Calculated properties

DFT (PBEsol) gives Nb2MoTaTi2C6 (C2) (-1% biaxial strain in the (001) plane) a volume per atom of 10 A^3/atom.
r2SCAN+SOC predicts that Cu3PtGa4 intermetallic (P4/mmm) has a theoretical band gap E_g of 0.0 eV.
DFT (PBEsol) gives Al5P4Sb (R3m) (+0.5% biaxial strain in the (0001) plane) a lowest zone-center optical phonon frequency (negative if imaginary) of 47.65 cm⁻¹, a direction-averaged lattice contribution to the thermal conductivity at 300 K of 25.42 W m-1 K-1, a lattice thermal conductivity κ_⊥ (normal to c) at 300 K of 33.76 W m-1 K-1 and an isotopically pure lattice thermal conductivity κ_pure at 300 K, averaged over x, y and z of 25.56 W m-1 K-1.
HSE06 hybrid DFT predicts that ZnBeSi2Sb4 (I-4) has an electron effective mass of 0.35 m_0.
DFT (PBEsol) gives barium manganese lead germanide (Ba2Mn4PbGe3) (Amm2) a Pb–neighbour distance averaged over the 4 closest atoms of 2.653 Å.
PET-OMat-S (machine-learned potential) predicts that Ga (Cmcm) (at 12 GPa) has a volume per atom of 16 A^3/atom. In the lab, Ga (Cmcm) at ambient pressure shows a volume of 18.68 Å³/atom (257 K, diffraction).
r2SCAN meta-GGA predicts that Co2InB2 (Cmmm) has a volume per atom of 10 A^3/atom.
DFT (PBEsol) predicts that mercury bromide (HgBr3) (C2) has an a of 12.11 Å, a cell length b of 6.278 Å, a calculated density of 5.098 g cm⁻³, a mean nearest-neighbour (NN) spacing of 2.594 Å and a β angle of the conventional unit cell of 122.7 °.